Simulation summary

Calculations on Ba1 Br1 P1 Yb1 (space group R3m, no. 160) (-2.4% uniaxial strain along [0001]) with DFT-PBE (remark: 4f levels left out) yield a calculated minimum direct band gap of 1.445 eV. Calculations on Bi4 Pb1 Te7 (space group P-3m1, no. 164) with HSE06@PBE (remark: doubtful: the step to a band edge, which was taken from another method's bands, may not hold here) yield a calculated minimum direct band gap of 0.595 eV. In the lab, it shows a band gap of 0.2 eV. Calculations on cadmium dichloride (space group R-3m, no. 166) with PBE0@PBE yield a calculated minimum direct band gap of 5.685 eV. As measured, it has a band gap of 6.4 eV (single crystal, near-normal-incidence reflectance). With DFT (LDA), we obtain for Si2N2O (space group Cmc21) (-1% biaxial strain in the (001) plane) a calculated minimum direct band gap of 5.169 eV. Calculations on chalcopyrite CuGaSe2 (space group I-42d) (+1.5% biaxial strain in the (001) plane, other dimensions held) with DFT-PBE (remark: doubtful: the gap is so narrow that the bands may be crossed or inverted) yield a calculated minimum direct band gap of 0.132 eV. Experiment gives unstrained CuGaSe2 (chalcopyrite, I-42d) a band gap of 1.68 eV. With GW (G₀W₀@PBE), we obtain for zinc-blende GaP (space group F-43m) a calculated minimum direct band gap of 2.769 eV. When it is measured, the smallest direct gap is 2.78 eV (zincblende, 300 K, at zone centre). Calculations on wurtzite GaAs (space group P63mc) (+0.75% uniaxial strain along [0001]) with GW (G₀W₀@PBE) yield a calculated minimum direct band gap of 1.095 eV. In experiments on unstrained GaAs (F-43m), the band gap is 1.42 eV (300 K). With GW (G₀W₀@LDA), we obtain for lead monoselenide (space group P6<sub>3</sub>/mmc, no. 194) a calculated minimum direct band gap of 1.413 eV. In the lab, PbSe (rocksalt, Fm-3m) shows a smallest direct gap of 0.29 eV (300 K, direct). With HSE06@PBE, we obtain for Mg1 O3 Zn2 (space group Cm, no. 8) a calculated minimum direct band gap of 3.151 eV. Experimentally, Mg1 O3 Zn2 (alloy, P63mc) has a band gap of 3.99 eV (film, optical transmission). Calculations on ordered In<sub>0.5</sub>Al<sub>1.5</sub>BN<sub>3</sub> (space group P3m1, no. 156) with DFT-HSE06 yield a calculated minimum direct band gap of 2.036 eV. Calculations on La2YAl3O9 (space group Cmmm) with AM05 yield a calculated minimum direct band gap of 3.424 eV. Calculations on GeSiO4 (space group Fmmm) with PBE0@PBE yield a calculated minimum direct band gap of 6.596 eV. Calculations on Al1 As3 Ga5 P3 (space group Pmm2, no. 25) (+1% uniaxial strain along [001]) with DFT-PBEsol yield a calculated minimum direct band gap of 1.203 eV. With HSE06@PBE, we obtain for Al3InAs4 (space group P-43m) (+1% uniaxial strain along [110], other dimensions held) a calculated minimum direct band gap of 1.780 eV. With DFT-PBE, we obtain for ordered CsGeCl<sub>1.5</sub>Br<sub>1.5</sub> (space group Cm, no. 8) a calculated minimum direct band gap of 1.453 eV. Calculations on Cd1 O6 Sn5 (space group P4mm, no. 99) (on the lattice of MgSn5O6) with rev-vdW-DF2 (remark: doubtful: the gap is so narrow that the bands may be crossed or inverted) yield a calculated minimum direct band gap of 0.974 eV.